First-principles data

Q: What does DFT-r2SCAN give for GaCo₃Fe₂ (space group P3̄m1, #164)?
A: The density of states within about 0.4 eV of the Fermi level is 0.273 states/eV per atom, the spin polarisation near the Fermi level is 14.94 % and the largest spin moment on one atom is 2.977 μB.

Q: What does DFT-HSE06 give for Bi₃AlNi₁₂ (space group P4/mmm, #123)?
A: The density of states within about 0.4 eV of the Fermi level is 0.418 states/eV per atom.

Q: What does BEEF-vdW give for Pb₄Au₄YLa₃ (space group C2/m, #12) (lattice parameters set to La₃YAu₄Ge₄ values)?
A: The density of states within about 0.4 eV of the Fermi level is 0.513 states/eV per atom.

Task: estimate the HSE12s result for CrSbS₂ (space group C2/m, #12).
Answer: density of states within about 0.4 eV of the Fermi level 0.132 states/eV per atom and largest spin moment on one atom 2.988 μB

Task: estimate the HISS result for Ni₄Ru₅Nb₃ (space group Pmmm, #47) (under biaxial strain of -3% in the (100) plane, other dimensions fixed).
Answer: density of states within about 0.4 eV of the Fermi level 0.417 states/eV per atom, energy relative to the unstrained cell 52.00 meV/atom and mean in-plane stress, positive in tension -22.70 GPa

Q: What does DFT-PBEsol give for Ga₈CoLu₂ (space group P4/mmm, #123)?
A: The density of states within about 0.4 eV of the Fermi level is 0.335 states/eV per atom.

Q: What does DFT-PBEsol give for Cu₂Au₈Mn (space group C2/m, #12) (biaxial ε∥ = -1.5%, (100) plane)?
A: The density of states within about 0.4 eV of the Fermi level is 0.314 states/eV per atom, the spin polarisation near the Fermi level is -7.95 %, the largest spin moment on one atom is 4.009 μB, the energy relative to the unstrained cell is 2.278 meV/atom and the mean in-plane stress, positive in tension is -1.504 GPa.

Q: What does DFT-r2SCAN give for NiCo₃Lu₂Si₄ (space group Ibam, #72) (Ibam site ordering, fraction of unlike pairs = 50%)?
A: The density of states within about 0.4 eV of the Fermi level is 0.576 states/eV per atom and the energy relative to the C222 order is 1.497 meV/atom.

Q: What does v2-sregTM give for Cu₁₂NbTi₂ (space group I4/m, #87) (at a pressure of 15 GPa)?
A: The density of states within about 0.4 eV of the Fermi level is 0.523 states/eV per atom.

Q: What does DFT-r2SCAN give for Sn₂Mn₃ (space group Pnma, #62) (+3.6% shear deformation between [100] and [010])?
A: The density of states within about 0.4 eV of the Fermi level is 0.598 states/eV per atom, the spin polarisation near the Fermi level is -44.09 % and the largest spin moment on one atom is 3.809 μB.
When unstrained Sn2Mn3 (Pnma) is measured, the ordered moment is 3 μB (powder, for Mn, neutron diffraction at low temperature).

Task: estimate the DFT-PBEsol result for NiCu₇ (space group Fm3̄m, #225).
Answer: density of states within about 0.4 eV of the Fermi level 0.387 states/eV per atom

Task: estimate the r2SCAN+D3(BJ) result for ReMoS₄ (space group P2₁/m, #11) (at a pressure of 2 GPa).
Answer: density of states within about 0.4 eV of the Fermi level 0.269 states/eV per atom

Q: What does DFT-PBEsol give for MoTi₃Si₄C₈ (space group R3m, #160) (at a pressure of 3 GPa)?
A: The density of states within about 0.4 eV of the Fermi level is 0.231 states/eV per atom.

Q: What does r2SCAN+rVV10 give for Ag₂CuAu₉ (space group Cmmm, #65)?
A: The density of states within about 0.4 eV of the Fermi level is 0.262 states/eV per atom.

Task: estimate the SOGGA11 result for Ag12NiIn3 (space group P4/mmm) (-1.2% uniaxial strain along [001]).
Answer: density of states within about 0.4 eV of the Fermi level 0.384 states/eV per atom

Task: estimate the rVV10 result for CuOF (space group Pna2₁, #33).
Answer: density of states within about 0.4 eV of the Fermi level 0.581 states/eV per atom, spin polarisation near the Fermi level -8.12 % and largest spin moment on one atom 0.221 μB

Q: What does DFT-r2SCAN give for YSb2 (space group P4/nmm) (on the lattice of USb2)?
A: The density of states within about 0.4 eV of the Fermi level is 0.659 states/eV per atom.

Q: What does DFT-PBEsol give for MoRuIrO6 (space group P-3m1) (P-3m1 order with 0% unlike pairs)?
A: The density of states within about 0.4 eV of the Fermi level is 0.353 states/eV per atom, the spin polarisation near the Fermi level is -22.62 %, the largest spin moment on one atom is 1.674 μB and the energy relative to the P3m1 order is -0.655 meV/atom.

Task: estimate the OFR2 result for AlCr₂TiC₂ (space group P6₃/mmc, #194) (at a pressure of 20 GPa).
Answer: density of states within about 0.4 eV of the Fermi level 0.586 states/eV per atom, spin polarisation near the Fermi level 16.08 % and largest spin moment on one atom 0.629 μB

Q: What does DFT-PBEsol give for Zn₃FeHf₄ (space group P4/mmm, #123) (ferromagnetically ordered)?
A: The density of states within about 0.4 eV of the Fermi level is 0.537 states/eV per atom, the spin polarisation near the Fermi level is 13.15 %, the largest spin moment on one atom is 0.848 μB, the shear modulus (Hill average) is 50.66 GPa, the Young's modulus (Hill average) is 135.1 GPa and the elastic constant C11 is 187.4 GPa.

Q: What does v2-sregTM give for MgZr2ScRu2 (space group P4mm)?
A: The density of states within about 0.4 eV of the Fermi level is 0.650 states/eV per atom.

Task: estimate the optB86b-vdW result for MoW₂NbSe₈ (space group P3m1, #156).
Answer: density of states within about 0.4 eV of the Fermi level 0.253 states/eV per atom

Q: What does DFT-r2SCAN give for RhZnTi₄ (space group P4/nmm, #129) (at a pressure of 4 GPa)?
A: The density of states within about 0.4 eV of the Fermi level is 0.625 states/eV per atom.

Task: estimate the r2SCAN+rVV10 result for Al₂PtRh₂IrMn₂ (space group P4̄m2, #115) (P4̄m2 site ordering, fraction of unlike pairs = 33%).
Answer: density of states within about 0.4 eV of the Fermi level 0.223 states/eV per atom, spin polarisation near the Fermi level 54.14 %, largest spin moment on one atom 3.900 μB and energy relative to the P-4m2 order with 100% unlike pairs 16.17 meV/atom

Task: estimate the DFT-HSE06 result for PbSnPd₆Zn₄ (space group C2/m, #12) (lattice parameters set to Mg₄Pd₆SnPb values).
Answer: density of states within about 0.4 eV of the Fermi level 0.319 states/eV per atom

Q: What does DFT-r2SCAN give for Ti₆C₅O (space group C2/m, #12)?
A: The density of states within about 0.4 eV of the Fermi level is 0.262 states/eV per atom.

Q: What does r2SCAN-L give for CrTa₂Ba₃O₉ (space group P3̄m1, #164) (uniaxial strain ε = +1% along [0001])?
A: The density of states within about 0.4 eV of the Fermi level is 0.151 states/eV per atom, the spin polarisation near the Fermi level is -69.54 % and the largest spin moment on one atom is 2.364 μB.

Task: estimate the DFT-PBEsol result for Y₅S₆ (space group C2/m, #12).
Answer: density of states within about 0.4 eV of the Fermi level 0.345 states/eV per atom

Task: estimate the DFT-r2SCAN result for Mg₄TeSeS₁₀ (space group P1̄, #2).
Answer: density of states within about 0.4 eV of the Fermi level 0.228 states/eV per atom

Q: What does r2SCAN+SOC give for In₃Ag₁₃ (space group Amm2, #38) (uniaxial strain ε = +2% along [100])?
A: The density of states within about 0.4 eV of the Fermi level is 0.279 states/eV per atom.

Task: estimate the rev-vdW-DF2 result for ReMo₃Se₄Te₄ (space group Pm, #6).
Answer: density of states within about 0.4 eV of the Fermi level 0.268 states/eV per atom

Task: estimate the DFT-r2SCAN result for GaAgSe₂ (space group Cm, #8).
Answer: density of states within about 0.4 eV of the Fermi level 0.180 states/eV per atom